Within DFT-PBE, Nb3Sb (Pm-3n) (remark: doubtful) is found to have an average DOS within approximately ±0.2 eV of the Fermi level of 0.486 states/eV per atom.
Within PW91, B27 titanium monosilicide is found to have an average DOS within approximately ±0.2 eV of the Fermi level of 0.300 states/eV per atom.
Within LAK, HfNbO4 (P-4m2) is found to have an average DOS within approximately ±0.2 eV of the Fermi level of 0.681 states/eV per atom.
Experimentally, Ti (P63/mmc) has a plasma energy of 2.52 eV (Drude fit by eye to infrared optical constants). bcc titanium was studied in DFT-PBEsol, where its average DOS within approximately ±0.2 eV of the Fermi level equals 2.158 states/eV per atom, its avg. Fermi velocity vF equals 3.088 10⁵ m/s, its direction-averaged Drude plasma frequency equals 6.171 eV, its product of resistivity and electron mean free path, averaged over directions equals 4.572 10⁻¹⁶ Ω m² and its ΔE vs. HCP equals 102.8 meV atom⁻¹.
Within DFT-r2SCAN, Li2InSn (Fm-3m) (at 2 gigapascals) (remark: doubtful) is found to have an average DOS within approximately ±0.2 eV of the Fermi level of 0.236 states/eV per atom and an avg. Fermi velocity vF of 12.39 10⁵ m/s.
BiInO2Se (I4mm) was studied in r²SCAN+rVV10, where its average DOS within approximately ±0.2 eV of the Fermi level equals 0.123 states/eV per atom.
SrCaRu2O6 (I-42m) (+2% uniaxial strain along [100]) was studied in DFT-PBEsol, where its average DOS within approximately ±0.2 eV of the Fermi level equals 0.805 states/eV per atom.
A 2D sheet of ordered PdSe0.5Te0.5 was studied in DFT (LDA), where its average DOS within approximately ±0.2 eV of the Fermi level equals 1.014 states/eV per atom.